formula & space group & system & functional & remark & maximum zone-center phonon frequency (no LO-TO splitting) [cm-1] & measured \\
\hline
CaGe3S4 & Pm & under biaxial strain of -1.2% in the (010) plane & rVV10 & without LO-TO splitting & 274 & - \\
NiO & P42/mmc & - & DFT-HSE06 & without LO-TO splitting & 764 & NiO (R-3m): highest zone-centre phonon 398.6 cm⁻¹ (295 K, infrared reflectivity) \\
BBe2F2FrO3 & R32 & - & DFT-PBEsol & without LO-TO splitting & 1283 & - \\
Ag3AuIn2 & Pm & - & DFT-HSE06 & without LO-TO splitting & 148 & - \\
CaF6Hf & C2/m & - & DFT-r2SCAN & without LO-TO splitting & 641 & - \\
F & C2/m & at 1.5 GPa & r2SCAN+D3(BJ) & without LO-TO splitting & 1033 & - \\
AuCa2CuP2 & P-6m2 & under biaxial strain of -0.5% in the (10-10) plane & DFT-r2SCAN & without LO-TO splitting & 293 & - \\
MgS5SeZn5 & P3m1 & - & DFT-r2SCAN & without LO-TO splitting & 398 & - \\
MnP-type platinum monogermanide & Pnma & under biaxial strain of +0.75% in the (100) plane & DFT-r2SCAN & without LO-TO splitting & 249 & - \\
Cl6Cs2SnSr & Fm-3m & - & DFT-PBEsol & without LO-TO splitting & 266 & - \\
CsKH2S2 & Pm & - & DFT-r2SCAN & without LO-TO splitting & 2659 & - \\
HfNbTi2C4 & P2/m & - & DFT-PBEsol & without LO-TO splitting & 728 & - \\
MnNi4Pt & Cmmm & uniaxial [100] strain of +1.5% & DFT-r2SCAN & without LO-TO splitting & 264 & - \\
Br4C2S2 & P21/c & cell parameters taken from C2Cl4S2 & HSE06+D3(BJ) & without LO-TO splitting & 857 & - \\
SSeSn & P21/m & - & rVV10 & without LO-TO splitting & 281 & - \\
Mg4HfGe3O12 & P-1 & - & DFT-PBEsol & without LO-TO splitting & 787 & - \\
PdO2F2 & P-1 & - & r2SCAN+rVV10 & without LO-TO splitting & 1190 & - \\
La2ScInN4 & P4/mmm & - & DFT-PBEsol & without LO-TO splitting & 447 & - \\
LuSbTe & I4/mmm & - & DFT-r2SCAN & without LO-TO splitting & 126 & - \\
strontium metavanadate & C2/m & - & DFT-HSE06 & without LO-TO splitting & 1048 & - \\
In2N6Sc3Y & P3m1 & +4.5% biaxial (10-10) strain at constant perpendicular cell length & HISS & without LO-TO splitting & 629 & - \\
MgHg2S3 & Cmc21 & - & DFT-r2SCAN & without LO-TO splitting & 347 & - \\
KLi2O4V & I-42m & - & DFT-r2SCAN & without LO-TO splitting & 833 & - \\
C4SiTaV2 & P3m1 & under biaxial strain of -1% in the (10-10) plane & DFT-PBEsol & without LO-TO splitting & 752 & - \\